Compound; Space group; System; Functional; Remark; Result; experiment
SiO2; C2/c, #15; uniaxially strained by -0.8% along [001]; GGA-PBEsol; -; "lattice parameter along the a axis 8.918 Å; b lattice parameter 4.931 Å; lattice parameter c 8.812 Å; calculated density 2.225 g cm⁻³; average nearest-neighbor distance 1.615 Å; minimum first-shell distance around Si 1.609 Å"; unstrained SiO2 (hexagonal quartz-like): density = 2.65 g/cm³
ZrTiO4; P-4m2, #115; -; GW (G₀W₀@LDA); -; calculated Eg 3.9 eV; ZrTiO4 (alloy, Pbcn): band gap = 3.65 eV (diffuse reflectance at room temperature)
cuprite Cu2O; -; biaxially strained by +4.5% in the (001) plane; PBE+D3; -; calculated smallest direct gap 0.225 eV; unstrained Cu2O (Pn-3m): band gap = 2.16 eV
Al4P3As; R3m, #160; -; MACE-MPA-0 (machine-learned potential); without LO-TO splitting; ω_max(Γ) 446 cm⁻¹; -
Ca2ZnO3; P-6m2, #187; -; GGA-PBEsol; -; directionally averaged hole effective mass (harmonic mean) 1.883 m_0; -
bct C; I4/mmm, #139; -; LDA; -; calculated Eg 2.3 eV; C (phase not stated): band gap = 5.5 eV (293 K, insulating carbon)
BaSrMn2O5; Pmc21; no spin; TPSS; doubtful: it includes the strain energy of another functional's geometry; energy relative to the FM-initialized state 1512 meV per Mn atom; -
Al2PAs; P-4m2, #115; -; WC; -; atomic volume 22 Å3/atom; -
SrCaTa2O6; Imm2, #44; (001) in-plane biaxial strain of -3.6%, no out-of-plane cell relaxation; r²SCAN; doubtful; strain energy 46.21 meV atom⁻¹; -
Ti3Nb3Al2C4; P3m1, #156; -; GGA-PBE; -; calculated Eg 0.0 eV; -
Sc2AlGaO6; Cm, #8; -; GGA-PBEsol; -; E_f -3.1 eV per atom; -
RhCuAl2; P4/mmm; -; AM05; -; "average DOS within approximately ±0.2 eV of the Fermi level 0.295 states/eV per atom; average electron speed at the Fermi level 7.144 10⁵ m/s"; -